Computed values

crystal, symmetry, system, expt., functional, remark, result
PtRuNi2Si4, Pm, -, -, GGA-PBE, -, formation energy per atom -0.57 eV per atom
AgCuO, Cmcm, -, -, GLLB-SC, -, calculated min. direct gap 1.679 eV
Au2AsPO8, C2, -, -, GGA-PBE, -, a-axis lattice constant 7.879 angstrom; cell length b 6.259 angstrom; c-axis lattice parameter 7.830 angstrom; density ρ 5.457 g/cm³; mean NN distance 1.706 angstrom; lattice angle β of the conventional cell 98.22 degrees
zirconium silicate, Cmmm, -, ZrSiO4 (amorphous): band gap 6.0 eV, GW (G0W0 from LDA), -, calculated band gap 3.39 eV
Ti2SiGe, C2/m, +5.4% [001]/[010] shear strain, -, r2SCAN meta-GGA, -, "near-Fermi-level density of states (DOS, window half-width ≈ 0.2 eV) 0.527 states/eV per atom; strain energy 7.679 meV/atom; τ_shear 3.023 GPa"
GdAu4C4, P42/nnm, -, -, PBE+U, -, formation energy per atom 0.59 eV per atom
Ta4Nb4SiCN4, C222, "-4.5% equibiaxial strain in (001), other strain components zero", -, GGA-PBEsol, -, mean NN distance 2.073 angstrom; shortest bond length from C to its first coordination sphere 2.061 angstrom; longest C bond length in the first coordination shell 2.126 angstrom
Li8PbO6, R-3, +0.8% uniaxial strain along [0001], -, SevenNet-0+D3(BJ) (machine-learned potential), -, strain energy 0.216 meV/atom; σ_uniaxial (tensile > 0) 0.973 GPa
Li6Cl5I, Cmmm, -, -, GGA-PBE, -, calculated min. direct gap 5.622 eV
Ga4TeSe3, P3m1, "uniaxial strain ∥ [11-20]: +2.4%, transverse dimensions constant", -, vdW-DF-cx, -, calculated min. direct gap 0.286 eV
BeZnSe2, P3m1, -, -, GGA-PBE, -, density ρ 4.714 g/cm³; mean NN distance 2.309 angstrom; a-axis lattice constant 3.850 angstrom; c-axis lattice parameter 6.375 angstrom; mean first-shell distance at the Se site 2.338 angstrom
SbFeO2F2, C2/c, -, "volume 13.15 Å³/atom (293 K, diffraction)", PET-OMat-S (machine-learned potential), -, atomic volume 13.9 A^3/atom
CoFe, Pm-3m, -, -, revPBE, -, formation energy per atom -0.09 eV per atom
orthorhombic zinc silicon nitride, Pna21, +1% (001) biaxial strain, -, r2SCAN meta-GGA, -, atomic volume 10.5 A^3/atom
Ni4GeSi, P-6m2, 2.5 GPa, -, GGA-PBEsol, -, atomic volume 10.9 A^3/atom
nickeline (nickel arsenide), P63/mmc, -, -, GGA-PBE, -, "near-Fermi-level density of states (DOS, window half-width ≈ 0.2 eV) 0.598 states/eV per atom; Fermi velocity averaged over the Fermi surface 5.252 10⁵ m/s"
TiW2MoS8, P3m1, +3% uniaxial strain along [11-20], -, GFN1-xTB (tight binding), -, "near-Fermi-level density of states (DOS, window half-width ≈ 0.4 eV) 0.260 states/eV per atom; strain energy 7.102 meV/atom; σ_uniaxial (tensile > 0) 4.255 GPa"
Mn3ZnN, Pm-3m, on the lattice of Ni3ZnN, -, revPBE, -, total magnetic moment per atom 0.88 μB/atom
InGa2AlO6, R3, -, -, SevenNet-0 (machine-learned potential), -, formation energy per atom -2.05 eV per atom
V2Te3, R-3, -, -, DFT-LDA, -, "near-Fermi-level density of states (DOS, window half-width ≈ 0.2 eV) 1.196 states/eV per atom; spin polarization P close to the Fermi level 71.49 %; maximum site-projected spin moment 1.863 μB"
indium(I) iodide, -, "two-dimensional structure, +1% in-plane uniaxial strain perpendicular to the shortest lattice vector", -, GGA-PBE, -, lowest zone-center optical phonon frequency (negative if imaginary) 25.65 cm^-1
CsCl-type RuSi, Pm-3m, +2.4% shear strain between [001] and [110], -, GGA-PBEsol, -, mean NN distance 2.492 angstrom; shortest bond length from Si to its first coordination sphere 2.492 angstrom; longest Si bond length in the first coordination shell 2.549 angstrom
K3LaBr6, Fm-3m, -, -, GGA-PBEsol, -, average electron effective mass 0.45 mₑ
ScNiP, F-43m, -, -, GGA-PBEsol, without LO-TO splitting, highest optical phonon frequency at Γ 317 cm^-1
GeSi3O8, C2, -, -, GGA-PBE, -, atomic volume 14.6 A^3/atom
Se, P3121, -, smallest direct gap 1.95 eV (at an unstated temperature), WC, -, calculated min. direct gap 0.410 eV
PbZnTe2, P-4m2, -, -, GGA-PBEsol, -, atomic volume 36.0 A^3/atom
MoReS2Se2, P-6m2, [1-100] axis strained uniaxially by -0.5%, -, optB88-vdW, -, "near-Fermi-level density of states (DOS, window half-width ≈ 0.2 eV) 0.377 states/eV per atom"
In5P3As2, R3m, 6 GPa, -, AM05, -, atomic volume 24.5 A^3/atom
Ba2ScTaO6, Pmm2, -1% (010) biaxial strain, -, GGA-PBEsol, -, strain energy 3.274 meV/atom; direction-averaged in-plane stress σip (positive for tension) -3.719 GPa
Pt2NCl, P-4m2, -, -, PET-OMat-S (machine-learned potential), -, atomic volume 15.8 A^3/atom
Cd2SeTe, P3m1, -, -, LAK, -, atomic volume 33.9 A^3/atom